First-principles data

Compound; Space group; System; experiment; Method; Result
HfVSiGe; Pmm2, orthorhombic; -; -; PBEsol; "unit cell dimension a 2.961 angstrom; cell parameter along the b axis 8.321 angstrom; lattice parameter c 5.108 angstrom; mass density 8.710 g cm⁻³; mean nearest-neighbour distance 2.617 angstrom; shortest Hf–neighbor distance in the first coordination shell 2.821 angstrom"
SnPtS4; P3m1; +1.6% biaxial strain in the (0001) plane; -; PBE+D3(BJ); "unit cell dimension a 3.668 angstrom; lattice parameter c 10.73 angstrom; mass density 5.872 g cm⁻³; mean nearest-neighbour distance 2.498 angstrom; shortest S–neighbor distance in the first coordination shell 2.414 angstrom; longest S bond length in the first coordination shell 2.584 angstrom"
PbSnSbBi; R3m, rhombohedral; at a pressure of 0.5 GPa; -; PBE; "unit cell dimension a 4.868 angstrom; lattice parameter c 20.00 angstrom; mass density 7.968 g cm⁻³; mean nearest-neighbour distance 3.214 angstrom; shortest Bi–neighbor distance in the first coordination shell 3.238 angstrom; longest Bi bond length in the first coordination shell 3.330 angstrom"
Rh5Ga2As; Pbam; +1% biaxial strain in the (100) plane; -; PBEsol; "unit cell dimension a 5.321 angstrom; cell parameter along the b axis 10.23 angstrom; lattice parameter c 4.064 angstrom; mass density 10.94 g cm⁻³; mean nearest-neighbour distance 2.466 angstrom; shortest Ga–neighbor distance in the first coordination shell 2.471 angstrom"
BaSrHfSnO6; I-4; -; -; r2SCAN; "unit cell dimension a 5.798 angstrom; lattice parameter c 8.267 angstrom; mass density 7.388 g cm⁻³; mean nearest-neighbour distance 2.200 angstrom"
ScVSe2Te2; P-6m2, hexagonal; biaxially strained by +2% in the (0001) plane; -; PBE+D3(BJ); "unit cell dimension a 3.493 angstrom; lattice parameter c 13.51 angstrom; mass density 5.921 g cm⁻³; mean nearest-neighbour distance 2.719 angstrom; shortest Sc–neighbor distance in the first coordination shell 2.898 angstrom; longest Sc bond length in the first coordination shell 2.898 angstrom"
CdFeTe2; P-4m2, tetragonal; biaxially strained by +2% in the (001) plane; -; PBE; "unit cell dimension a 4.554 angstrom; lattice parameter c 6.129 angstrom; mass density 5.532 g cm⁻³; mean nearest-neighbour distance 2.691 angstrom; shortest Te–neighbor distance in the first coordination shell 2.631 angstrom; longest Te bond length in the first coordination shell 2.870 angstrom"
beta-zinc pyrovanadate; -; at a pressure of 3 GPa; -; PBE; "unit cell dimension a 6.561 angstrom; cell parameter along the b axis 8.510 angstrom; lattice parameter c 5.007 angstrom; mass density 4.235 g cm⁻³; mean nearest-neighbour distance 1.774 angstrom; shortest O–neighbor distance in the first coordination shell 1.706 angstrom"
GeSi11C2; R3m, rhombohedral; biaxially strained by -2.4% in the (0001) plane; -; PBEsol; "unit cell dimension a 3.544 angstrom; lattice parameter c 64.40 angstrom; mass density 2.884 g cm⁻³; mean nearest-neighbour distance 2.145 angstrom; shortest Ge–neighbor distance in the first coordination shell 2.295 angstrom; longest Ge bond length in the first coordination shell 2.378 angstrom"
BaCuF4; Cmc21, orthorhombic; -1% [100] uniaxial strain; BaCuF4 (Cmc21): a = 4.476, b = 13.972, c = 5.551 Å (on the paper's own axes); PBEsol; "unit cell dimension a 4.303 angstrom; cell parameter along the b axis 13.99 angstrom; lattice parameter c 5.604 angstrom; mass density 5.450 g cm⁻³; mean nearest-neighbour distance 2.086 angstrom; shortest Cu–neighbor distance in the first coordination shell 1.927 angstrom"
ZrTiSe4; P-4m2, tetragonal; at a pressure of 2 GPa; -; PBEsol; "unit cell dimension a 4.471 angstrom; lattice parameter c 6.454 angstrom; mass density 5.857 g cm⁻³; mean nearest-neighbour distance 2.602 angstrom; shortest Ti–neighbor distance in the first coordination shell 2.570 angstrom; longest Ti bond length in the first coordination shell 2.570 angstrom"
ZrCo6Si6; P6/mmm, hexagonal; -; -; r2SCAN; "unit cell dimension a 4.866 angstrom; lattice parameter c 7.469 angstrom; mass density 6.651 g cm⁻³; mean nearest-neighbour distance 2.350 angstrom"
GaSbSeTe2; Imm2, orthorhombic; +1.5% [001] uniaxial strain; -; PBEsol; "unit cell dimension a 4.095 angstrom; cell parameter along the b axis 5.988 angstrom; lattice parameter c 21.75 angstrom; mass density 6.547 g cm⁻³; mean nearest-neighbour distance 2.892 angstrom; shortest Ga–neighbor distance in the first coordination shell 2.803 angstrom"
SnGe5; C2/m; -0.5% biaxial strain in the (001) plane; -; PBE; "unit cell dimension a 13.79 angstrom; cell parameter along the b axis 4.164 angstrom; lattice parameter c 11.85 angstrom; mass density 5.193 g cm⁻³; mean nearest-neighbour distance 2.517 angstrom; shortest Sn–neighbor distance in the first coordination shell 2.642 angstrom"
Ga3AlSb4; P3m1, trigonal; -; -; PBEsol; "unit cell dimension a 4.311 angstrom; lattice parameter c 14.21 angstrom; mass density 5.251 g cm⁻³; mean nearest-neighbour distance 2.645 angstrom"
SrNi2HfO6; R-3c, rhombohedral; -; -; PBE+U; "unit cell dimension a 5.218 angstrom; lattice parameter c 35.82 angstrom"
MgPt3N3F3; Pm; -2% biaxial strain in the (001) plane; -; PBE; "unit cell dimension a 6.207 angstrom; cell parameter along the b axis 2.959 angstrom; lattice parameter c 7.753 angstrom; mass density 8.701 g cm⁻³; mean nearest-neighbour distance 1.914 angstrom; shortest Pt–neighbor distance in the first coordination shell 1.812 angstrom"
Er3Fe4Ge4; Immm; -; -; PBE; "unit cell dimension a 4.129 angstrom; cell parameter along the b axis 6.772 angstrom; lattice parameter c 13.36 angstrom"
RuCo7; Amm2, orthorhombic; +2% [010] uniaxial strain; -; PBE; "unit cell dimension a 2.520 angstrom; cell parameter along the b axis 8.300 angstrom; lattice parameter c 8.703 angstrom; mass density 9.371 g cm⁻³; mean nearest-neighbour distance 2.478 angstrom; shortest Ru–neighbor distance in the first coordination shell 2.520 angstrom"
Tl2Ga2Se3Te; P3m1; -1.2% uniaxial strain along [11-20]; -; PBE+D3(BJ); "unit cell dimension a 4.022 angstrom; lattice parameter c 16.40 angstrom; mass density 6.649 g cm⁻³; mean nearest-neighbour distance 2.640 angstrom; shortest Tl–neighbor distance in the first coordination shell 2.709 angstrom; longest Tl bond length in the first coordination shell 2.867 angstrom"
Ga2AsCl; Pmn21, orthorhombic; biaxially strained by -1% in the (001) plane; -; PBEsol; "unit cell dimension a 3.906 angstrom; cell parameter along the b axis 5.651 angstrom; lattice parameter c 9.330 angstrom; mass density 4.029 g cm⁻³; mean nearest-neighbour distance 2.424 angstrom; shortest Cl–neighbor distance in the first coordination shell 2.497 angstrom"
Mn3Ga; Pm, monoclinic; biaxially strained by +0.75% in the (001) plane; unstrained Mn3Ga (tetragonal, I4/mmm): density 7184 kg/m³, or 7.184 g/cm³ (300 K, from X-ray cell); PBEsol; "unit cell dimension a 4.988 angstrom; cell parameter along the b axis 4.123 angstrom; lattice parameter c 5.240 angstrom; mass density 8.216 g cm⁻³; mean nearest-neighbour distance 2.447 angstrom; shortest Mn–neighbor distance in the first coordination shell 2.401 angstrom"
PtCoO2; R-3m; -; a = 2.82, c = 17.8 Å (delafossite); PBE; "unit cell dimension a 2.854 angstrom; lattice parameter c 17.90 angstrom; mass density 11.29 g cm⁻³; mean nearest-neighbour distance 1.938 angstrom"
TiNbCSi; R3m, rhombohedral; -; -; PBE; "unit cell dimension a 3.081 angstrom; lattice parameter c 19.95 angstrom; mass density 5.495 g cm⁻³; mean nearest-neighbour distance 2.290 angstrom"
MnAsO4F; Pnma, orthorhombic; -; -; PBE+U; "unit cell dimension a 7.474 angstrom; cell parameter along the b axis 6.369 angstrom; lattice parameter c 7.682 angstrom"
BaSrHf2O6; P4/mmm; P4/mmm order with 33% unlike pairs; -; PBEsol; "unit cell dimension a 4.125 angstrom; lattice parameter c 8.249 angstrom; mass density 8.020 g cm⁻³; mean nearest-neighbour distance 2.224 angstrom"
ZrMo2ReS8; P3m1, trigonal; -; -; PBE+D3(BJ); "unit cell dimension a 3.262 angstrom; lattice parameter c 23.76 angstrom; mass density 5.503 g cm⁻³; mean nearest-neighbour distance 2.435 angstrom"
TiSn2S3Se3; P3m1; +0.8% biaxial strain in the (0001) plane; -; PBE+D3(BJ); "unit cell dimension a 3.686 angstrom; lattice parameter c 17.42 angstrom; mass density 5.008 g cm⁻³; mean nearest-neighbour distance 2.584 angstrom; shortest S–neighbor distance in the first coordination shell 2.452 angstrom; longest S bond length in the first coordination shell 2.593 angstrom"
NbWS2Se2; -; 2D sheet; -; PBEsol; "unit cell dimension a 3.295 angstrom; cell parameter along the b axis 5.717 angstrom; mean nearest-neighbour distance 2.451 angstrom; thickness d from the bottommost to the topmost atom 3.241 angstrom"
MgZn5O6; Cm, monoclinic; biaxially strained by +1.6% in the (001) plane; -; PBE; "unit cell dimension a 17.34 angstrom; cell parameter along the b axis 3.347 angstrom; lattice parameter c 5.199 angstrom; mass density 4.924 g cm⁻³; mean nearest-neighbour distance 2.011 angstrom; shortest Zn–neighbor distance in the first coordination shell 2.014 angstrom"
Ag2FeGaF7; Imma; -; -; PBE+U; "unit cell dimension a 7.407 angstrom; cell parameter along the b axis 10.67 angstrom; lattice parameter c 7.925 angstrom"
WMoSe4; Pmma, orthorhombic; biaxially strained by -1% in the (100) plane; -; PBE+D3(BJ); "unit cell dimension a 12.79 angstrom; cell parameter along the b axis 3.244 angstrom; lattice parameter c 5.620 angstrom; mass density 8.481 g cm⁻³; mean nearest-neighbour distance 2.523 angstrom; shortest W–neighbor distance in the first coordination shell 2.522 angstrom"